Calculated properties

formula  space group  system  method  mean atomic volume [Å3/atom]  observed
BiScO3  R3m  -  PBEsol  14.5  BiScO3 (C2): volume 13.73 Å³/atom (diffraction)
Sr2ScNbO6  Fm-3m  -  PBEsol  13.1  -
ScIn3AlN5  Imm2  -  MACE-MPA-0 (machine-learned potential)  14.5  -
C8H24Cl2AuN4O8  P-1  -  rVV10  9.1  -
CaInZnSi2  I-4m2  -  LDA  19.9  -
stannite Cu2CdGeTe4  -  -  PET-OMAD-S (machine-learned potential)  28.1  -
Ti2NbPt  Ama2  -  PBEsol  15.9  -
VGaF3  Pm-3m  biaxially strained by +1% in the (001) plane  r²SCAN+rVV10  14.0  -
SnO2  I4/m  -  MACE-MPA-0 (machine-learned potential)  15.6  SnO2 (P42/mnm): volume 11.91 Å³/atom (diffraction)
ZrTiV3Co  R3m  -  HSE03  14.8  -
B4BiAsSb2  Amm2  biaxially strained by -0.8% in the (001) plane  PET-OMat-S (machine-learned potential)  17.7  -
Cu12Sn3Sb  Fmm2  -  PBEsol  13.9  -
PtCuF4  Immm  +1.5% uniaxial strain along [100]  PET-OMat-S (machine-learned potential)  13.8  -
Cr2Ir  Cmcm  biaxially strained by +1.5% in the (001) plane  PBEsol  12.5  -
MoCu3  Pmmn  -  BEEF-vdW  13.2  -
Cd5ZnS3Se3  P3m1  -  r²SCAN+D3(BJ)  25.7  -